Calculated properties

When KNaAl2O4 (I-4) is calculated with r²SCAN (remark: without LO-TO splitting), the highest phonon wavenumber at q = 0 (without LO–TO splitting) is 833 cm⁻¹.
When BaMg2F6 (P4/mmm) is calculated with r²SCAN (remark: without LO-TO splitting), the highest phonon wavenumber at q = 0 (without LO–TO splitting) is 644 cm⁻¹.
When TlCuMgTe2 (I-4m2) is calculated with r²SCAN+rVV10 (remark: without LO-TO splitting), the highest phonon wavenumber at q = 0 (without LO–TO splitting) is 287 cm⁻¹.
When 1T-HfS2 is calculated with r²SCAN+rVV10 (remark: without LO-TO splitting), the highest phonon wavenumber at q = 0 (without LO–TO splitting) is 335 cm⁻¹. Experiment gives it a highest zone-centre phonon of 340.2 cm⁻¹ (1T, 300 K, Raman scattering).